DFT results

Sn3Ba8GeP8 (P1, no. 1) by AK13 → calculated smallest direct gap 0.823 eV
Ti2Hf5N3 (R-3m, no. 166) by r²SCAN → calculated band gap 0.00 eV
ordered PbS0.5Se0.5 (P4/mmm, no. 123) by revTPSS (remark: doubtful: it includes the strain energy of another functional's geometry) → energy relative to the Pmn21 structure 0.800 meV/atom
GaAlNSb (P2/m) by AM05 (remark: doubtful: it includes the strain energy of another functional's geometry) → energy of formation -0.07 eV/atom
Ag2SrTe2 (C2/c, no. 15) by r²SCAN-L → hole mass (harmonic mean over directions) 0.493 m_e, energy relative to the P-3m1 structure 57.80 meV/atom
H4NiNBr3 (P6_3, no. 173) by HSE06 → net moment 0.22 μB/atom
ordered Sc0.2Al0.8N (Immm, no. 71) by HSE06 → mean electron mass 0.50 m_e
cubic perovskite CdKF3 by PBEsol+D3 → volume 16.5 Å³/atom; vs expt.: CdKF3 (Pnma): volume 16.13 Å³/atom (diffraction)
PtPb2O2F2 (I4/mmm, no. 139) by r²SCAN → energy of formation -1.47 eV/atom
Pb3GeS2Se2 (Cmmm, no. 65) by rSCAN → onset of strong absorption (10 per μm) 1.479 eV, reflectance at 589 nm 51.16 %, refractive index at 589 nm 5.405, extinction coefficient at 589 nm 1.802, refractive index at 193 nm 0.802, extinction coefficient at 193 nm 1.611
Ni2WSi3 (Pmc2_1, no. 26) by HSE06 → calculated band gap 0.00 eV
Mn5B2Ga (I4/mcm, no. 140) by r²SCAN (remark: doubtful: it includes the strain energy of another functional's geometry) → energy of formation -0.18 eV/atom
AlFeLa2O6 (C2/m, no. 12), (001) in-plane biaxial strain of +3%, no out-of-plane cell relaxation by r²SCAN → mean distance to the nearest neighbour 2.048 Å, shortest distance from La to its first shell of neighbours 2.411 Å, longest distance from La to its first shell of neighbours 2.570 Å
Hf2PbSrO6 (Imm2, no. 44) by HSE06 → calculated band gap 4.66 eV
C12H4F4Br2O2 (P-1) by LDA → hole mass (harmonic mean over directions) 2.436 m_e
Ni4Cu3Zn (I4/mmm), -2.4% biaxial strain in the (100) plane, other dimensions held by PBEsol → energy relative to the unstrained cell 19.74 meV/atom, mean in-plane stress, positive in tension -12.68 GPa